LDA gives a (100) slab of SrTeF$_6$ (C2/m, No. 12) (8.9 Å thick film) (remark: doubtful: it includes the strain energy of another functional's geometry) a surface energy of 0.40 J/m2. HSE06 predicts that neutral bromine on the phosphorus site in Ca$_4$PAsBr$_2$ (P2/m, No. 10) (32 atoms/cell) has a calculated widest gap near the Fermi level of 2.067 eV and a calculated gap between filled and empty levels of 0.000 eV. r2SCAN+D3(BJ) gives a 2D sheet of MoTiSe$_4$ (Cm, No. 8) (1L) a formation energy of -0.79 eV/atom. r2SCAN gives CsBeCl3 (C2/m) a calculated widest gap near the Fermi level of 6.541 eV and a calculated gap between filled and empty levels of 6.541 eV. PBEsol+D3(BJ) predicts that a (100) film of Mg4CuZn (about 13 Å thick, with In for the outermost Mg) has a work function of 4.19 eV. OFR2 predicts that Al$_5$CuNi$_2$ (P2, No. 3) has a density of states within about 0.4 eV of the Fermi level of 0.305 states/eV per atom. rMS-RPBEl predicts that a neutral molybdenum monovacancy in a sheet of MoNbSe$_4$ (vs. pure elements, 36 atoms/cell) (remark: doubtful: it includes the strain energy of another functional's geometry) has a formation energy of 4.52 eV. HSE06 gives Ga$_2$V$_3$ (P4/mbm, No. 127) a calculated band gap of 0.00 eV. MACE-MPA-0 (machine-learned potential) predicts that ScGa2AlO6 (C2/c) has a volume of 11.1 Å³/atom. r2SCAN predicts that a germanium-on-arsenic substitution in ScAsTe (P4/nmm, No. 129) (substitution level 1/8) has a lattice constant a of 3.904 Å, a lattice constant c of 8.780 Å, a mean distance from the doped site to its 8 nearest neighbours of 2.846 Å and a change in volume per atom of -0.256 %. r2SCAN+D3(BJ)-ATM predicts that a neutral Zn-on-Ga antisite in SrZn3Ga2 (P6/mmm) (36-atom cell) has a density of states within about 0.4 eV of the Fermi level of 0.295 states/eV per atom. r2SCAN+D3(BJ) gives a vanadium-on-osmium substitution in OsCl$_4$ (Cmmm, No. 65) (substitution level 1/6) a lattice constant a of 7.960 Å, a lattice constant b of 8.355 Å, a lattice constant c of 3.562 Å, a mean distance from the doped site to its 6 nearest neighbours of 2.330 Å and a change in volume per atom of 0.042 %. MS-B86bl predicts that a (101) slab of FeTa$_5$ (P4/mmm, No. 123) (12.1 Å thick film) has a work function of 3.55 eV. HSE06 gives Mn substituting for Ni in Ba2NiBiO6 (Fm-3m) (1 in 4) (remark: doubtful: it includes the strain energy of another functional's geometry) a substitution energy of -4.21 eV. SG4 predicts that a (001) slab of Zn$_2$YGe$_2$ (Cmcm, No. 63) (7.9 Å thick film) (remark: doubtful: it includes the strain energy of another functional's geometry) has a surface energy of 1.20 J/m2. r2SCAN predicts that Ru$_8$Si (C2/m, No. 12) has a density of states within about 0.4 eV of the Fermi level of 0.916 states/eV per atom. PBEsol predicts that anti-B-sesquioxide-type Mg3N2 (C2/m) has a calculated smallest direct gap of 1.506 eV. Experimentally, Mg3N2 (Ia-3) has a band gap of 2.8 eV. PBEsol gives a neutral Ir-on-Mg antisite in MgIr2In (P4/mmm) (32-atom cell) a density of states within about 0.4 eV of the Fermi level of 0.420 states/eV per atom. HSE06 predicts that a (001) slab of BaSiF$_6$ (Fm-3m, No. 225) (12.8 Å thick film) has an ionization potential of 9.83 eV. PET-OMat-S (machine-learned potential) gives an aluminum-on-gallium substitution (site 3 of 7) in Ga$_7$InTe$_3$Se$_5$ (P3m1, No. 156) (substitution level 1/21) (remark: doubtful: it includes the strain energy of another functional's geometry) a substitution energy of -0.08 eV. r2SCAN predicts that Lu substituting for Sn in α-PbO2-type SnO2 (Pbcn) (12.5% Lu) has a net spin moment of the cell of 1 μB and a largest spin moment on one atom of 0.177 μB. r2SCAN gives neutral bismuth on the copper site in BiCu$_2$Pd$_9$ (P4/mmm, No. 123) (24 atoms/cell) a density of states within about 0.4 eV of the Fermi level of 0.726 states/eV per atom. PET-OMat-S (machine-learned potential) predicts that a neutral iodine monovacancy (site 1 of 3) in AgNa$_4$I$_5$ (R-3m, No. 166) (vs. pure elements, 30 atoms/cell) has a formation energy of 2.85 eV. PBEsol predicts that a (10-10) slab of NiHf$_2$AsP (P6$_3$/mmc, No. 194) (6.5 Å thick film) has a work function of 3.98 eV.